Calculated properties

## ordered Ga0.25Al0.75N in Cm, no. 8, Si substitutional on Ga (Si_Ga) (site 1 of 2), 1/4 substitution
LAK results
calculated largest energy gap near the Fermi level: 4.615 eV
calculated E_gap (HOMO-LUMO): 0.000 eV
expt.: Ga0.25Al0.75N (alloy, wurtzite, P63mc): band gap = 5.25 eV (film, 300 K, deep-UV photoluminescence)

## wurtzite BN, Ti substitutional on B (Ti_B), 1/24 substitution
HSEsol results
calculated largest energy gap near the Fermi level: 2.348 eV
calculated E_gap (HOMO-LUMO): 2.322 eV
largest local spin magnetic moment μ_spin: 0.839 μ_B
expt.: undoped BN (hexagonal, P63/mmc): band gap = 5.9 eV (direct)

## MgB2TiO6 in R-3, no. 148
DFT-LDA results
calculated largest energy gap near the Fermi level: 2.878 eV
calculated E_gap (HOMO-LUMO): 2.878 eV

## B2AlAsSb2 in P3m1
PBE+D3 results
calculated largest energy gap near the Fermi level: 0.779 eV
calculated E_gap (HOMO-LUMO): 0.779 eV